Calculated properties

[BEEF-vdW] orthorhombic Mo6NbTa5 (Immm), 3 GPa: density of states within about 0.4 eV of the Fermi level = 0.740 states/eV per atom
[GGA-PBEsol] cubic BaRhSi (P2_13), biaxial ε∥ = -2%, (110) plane: density of states within about 0.4 eV of the Fermi level = 0.691 states/eV per atom, energy relative to the unstrained cell = 4.627 meV/atom, mean in-plane stress, positive in tension = -1.425 GPa
[GGA-PBEsol] tetragonal CuFe2ScZr2 (I4mm), biaxial ε∥ = +2.4%, (110) plane: density of states within about 0.4 eV of the Fermi level = 0.767 states/eV per atom, energy relative to the unstrained cell = 13.35 meV/atom, mean in-plane stress, positive in tension = 5.771 GPa
[GGA-PBEsol] monoclinic Ga2Ge2Te7 (C2/m), lattice parameters set to Sc2Ge2Te7 values: density of states within about 0.4 eV of the Fermi level = 0.573 states/eV per atom
[HSE] orthorhombic La2NiSn (Pnma): density of states within about 0.4 eV of the Fermi level = 0.527 states/eV per atom
[GGA-PBEsol] trigonal Cu2Mg3P4Zn2 (P-3m1), uniaxial strain ∥ [11-20]: -2.4%, transverse dimensions constant: density of states within about 0.4 eV of the Fermi level = 0.081 states/eV per atom, energy relative to the unstrained cell = 5.618 meV/atom, uniaxial stress, positive in tension = -4.583 GPa
[GGA-PBEsol] orthorhombic GeNiZr (Pnma), +2% axial strain in the [100] direction: density of states within about 0.4 eV of the Fermi level = 0.471 states/eV per atom, energy relative to the unstrained cell = 3.838 meV/atom, uniaxial stress, positive in tension = 4.075 GPa
[DFT-LDA] monoclinic Ag3Au8 (C2/m): density of states within about 0.4 eV of the Fermi level = 0.276 states/eV per atom
[r²SCAN] tetragonal CoIn12Ni (I4/mmm), biaxial ε∥ = +1.5%, (110) plane: density of states within about 0.4 eV of the Fermi level = 0.547 states/eV per atom, mean in-plane stress, positive in tension = 0.991 GPa
[GGA-PBEsol] Ba2YFe3O8 (P4/mmm): density of states within about 0.4 eV of the Fermi level = 0.413 states/eV per atom, spin polarisation near the Fermi level = -54.55 %, largest spin moment on one atom = 3.195 μB; vs experimental value: ordered moment = 3.8 μB (for Fe, 10 K, neutron diffraction)
[HISS] orthorhombic MoRuTa6W4 (Imm2): density of states within about 0.4 eV of the Fermi level = 0.479 states/eV per atom
[HSE12s] triclinic ordered Sr0.25Ca1.75Ni (P1), biaxial ε∥ = +1.5%, (100) plane: density of states within about 0.4 eV of the Fermi level = 0.593 states/eV per atom
[GGA-PBEsol] orthorhombic Nb2O8VW (Cmmm) (remark: not the ground state): density of states within about 0.4 eV of the Fermi level = 0.508 states/eV per atom, spin polarisation near the Fermi level = 13.73 %
[r2SCAN+rVV10] monoclinic ordered Zr0.75Ti0.25Te2 (C2/m): density of states within about 0.4 eV of the Fermi level = 0.336 states/eV per atom
[HSE] monoclinic AuCu3In5Sn3 (Cm): density of states within about 0.4 eV of the Fermi level = 0.295 states/eV per atom
[HSE] trigonal ordered Sn0.5625Si0.4375 (P3m1): density of states within about 0.4 eV of the Fermi level = 0.105 states/eV per atom
[r2SCAN+rVV10] Pd2AuTl (P42/mmc): density of states within about 0.4 eV of the Fermi level = 0.349 states/eV per atom
[HSE] TaTiIr10 (Pmmm): density of states within about 0.4 eV of the Fermi level = 0.519 states/eV per atom
[HSE] monoclinic Cd2InSn (P2_1/m): density of states within about 0.4 eV of the Fermi level = 0.384 states/eV per atom
[optPBE-vdW] monoclinic Mo3PtS7Te (Pm): density of states within about 0.4 eV of the Fermi level = 0.167 states/eV per atom
[r²SCAN] tetragonal AgCoRh6 (P4/mmm) (remark: not the ground state): density of states within about 0.4 eV of the Fermi level = 1.305 states/eV per atom, spin polarisation near the Fermi level = -4.42 %, largest spin moment on one atom = 2.260 μB
[GGA-PBEsol] monoclinic Au4V (C2/m): density of states within about 0.4 eV of the Fermi level = 0.763 states/eV per atom, largest spin moment on one atom = 2.022 μB; vs experimental value: Au4V (I4/m): ordered moment = 1 μB (for V, pulsed-field magnetization)
[OFR2] tetragonal CuO3Sn2 (P4mm), +0.75% axial strain in the [110] direction: density of states within about 0.4 eV of the Fermi level = 0.267 states/eV per atom
[BEEF-vdW] BaV3O8 (C2/m), +1% biaxial strain in the (001) plane (remark: doubtful: the average over energy may be far from the value at the Fermi level itself, and can even change the other way): density of states within about 0.4 eV of the Fermi level = 0.280 states/eV per atom